Ag3Al5 (P-6m2) by EAM (force field) (remark: without LO-TO splitting) => highest optical phonon frequency at Γ 267 cm^-1
Mg2HgZn3Te6 (P3m1) by MACE-MPA-0 (machine-learned potential) (remark: without LO-TO splitting) => highest optical phonon frequency at Γ 263 cm^-1
SrCa2Se3 (P-3m1) by PET-OMat-S+D3(BJ) (machine-learned potential) (remark: without LO-TO splitting) => highest optical phonon frequency at Γ 253 cm^-1
SnSi7 (Pmm2) by DFT-r2SCAN (remark: without LO-TO splitting) => highest optical phonon frequency at Γ 503 cm^-1
Ag4RhCu (I422) by DFT-PBEsol (remark: without LO-TO splitting) => highest optical phonon frequency at Γ 298 cm^-1
Sb4O2S2TeSe (Cm), -1% axial strain in the [010] direction by PET-OMat-S+D3(BJ) (machine-learned potential) (remark: without LO-TO splitting) => highest optical phonon frequency at Γ 588 cm^-1
NbNiCu2 (P4mm), at the lattice parameters of MoNiCu2 by DFT-HSE06 (remark: without LO-TO splitting) => highest optical phonon frequency at Γ 276 cm^-1
BiInSb2Se6 (R3m) by r²SCAN+D3(BJ) (remark: without LO-TO splitting) => highest optical phonon frequency at Γ 206 cm^-1
tetradymite-type Bi2Te2Se by DFT (LDA) (remark: without LO-TO splitting) => highest optical phonon frequency at Γ 151 cm^-1 [lab value: highest zone-centre phonon 157.7 cm⁻¹ (8 K, Raman scattering)]
AgSeF6 (Fm-3m) by PET-MAD-S 1.6 (machine-learned potential) (remark: without LO-TO splitting) => highest optical phonon frequency at Γ 444 cm^-1
Ba3Lu2O6 (I4/mmm) by MACE-MPA-0 (machine-learned potential) (remark: without LO-TO splitting) => highest optical phonon frequency at Γ 537 cm^-1
InAl3P2Sb2 (Cm) by DFT-PBEsol (remark: without LO-TO splitting) => highest optical phonon frequency at Γ 425 cm^-1
rock salt InN (Fm-3m), +1.5% axial strain in the [110] direction by GFN1-xTB (tight binding) (remark: without LO-TO splitting) => highest optical phonon frequency at Γ 261 cm^-1 [lab value: InN (F-43m): highest zone-centre phonon 457 cm⁻¹ (film, Raman scattering)]
Mn3Rh (Pm-3m), under biaxial strain of +0.75% in the (001) plane by DFT-PBEsol (remark: doubtful: the cells may be in different spin or electronic states, so their differences needn't come from the stated change; without LO-TO splitting) => highest optical phonon frequency at Γ 276 cm^-1
1T-NbTe2 (P-3m1) by HSE06+D3(BJ) (remark: without LO-TO splitting) => highest optical phonon frequency at Γ 283 cm^-1 [lab value: NbTe2 (monoclinic distorted 1T, C2/m): highest zone-centre phonon 254.1 cm⁻¹ (Raman spectroscopy)]
PdCuAsS (P4/nmm) by DFT-r2SCAN (remark: without LO-TO splitting) => highest optical phonon frequency at Γ 341 cm^-1
HfMo3S5Te3 (P3m1) by rVV10 (remark: without LO-TO splitting) => highest optical phonon frequency at Γ 406 cm^-1
Hf3O (R-3c) by DFT-HSE06 (remark: without LO-TO splitting) => highest optical phonon frequency at Γ 453 cm^-1
HgIn4As4Se (R3m), at the lattice parameters of HgIn4As4S by SevenNet-l3i5+D3(BJ) (machine-learned potential) (remark: without LO-TO splitting) => highest optical phonon frequency at Γ 220 cm^-1
SrZrSi2O7 (C2) by r²SCAN+D3(BJ) (remark: without LO-TO splitting) => highest optical phonon frequency at Γ 986 cm^-1
AuCrO2 (P63/mmc) by LDA+U (remark: not the ground state; without LO-TO splitting) => highest optical phonon frequency at Γ 699 cm^-1
SnGe7 (I-42m) by DFT-r2SCAN (remark: without LO-TO splitting) => highest optical phonon frequency at Γ 284 cm^-1 [lab value: Ge0.875Sn0.125 (alloy, diamond cubic, biaxially strained, Fd-3m): highest zone-centre phonon 295 cm⁻¹ (film, 125 K, Raman spectroscopy)]
Sc2AsTe (P63/mmc), under biaxial strain of -2% in the (0001) plane by DFT-r2SCAN (remark: without LO-TO splitting) => highest optical phonon frequency at Γ 270 cm^-1
Lu2Ru3Pt (R-3m) by DFT-PBEsol (remark: without LO-TO splitting) => highest optical phonon frequency at Γ 277 cm^-1
In5AlP4Sb2 (P3m1) by DFT-PBEsol (remark: without LO-TO splitting) => highest optical phonon frequency at Γ 410 cm^-1
CaCu4In (F-43m), -1.5% axial strain in the [001] direction by PET-OMat-S (machine-learned potential) (remark: without LO-TO splitting) => highest optical phonon frequency at Γ 246 cm^-1
VNbMoP3 (R3), under biaxial strain of +0.8% in the (0001) plane by DFT-r2SCAN (remark: without LO-TO splitting) => highest optical phonon frequency at Γ 410 cm^-1
Pd2AgZn (Fm-3m), at 16 GPa by CHGNet 0.3.0 (machine-learned potential) (remark: without LO-TO splitting) => highest optical phonon frequency at Γ 194 cm^-1
Ti3BC3 (P4/mmm) by HISS (remark: without LO-TO splitting) => highest optical phonon frequency at Γ 1393 cm^-1
CoZn5 (R32) by SevenNet-l3i5 (machine-learned potential) (remark: without LO-TO splitting) => highest optical phonon frequency at Γ 234 cm^-1
TiNiGe half-Heusler by DFT (LDA) (remark: without LO-TO splitting) => highest optical phonon frequency at Γ 298 cm^-1
K3ZnF6 (P-1), +1.5% biaxial strain in the (001) plane by DFT-r2SCAN (remark: without LO-TO splitting) => highest optical phonon frequency at Γ 453 cm^-1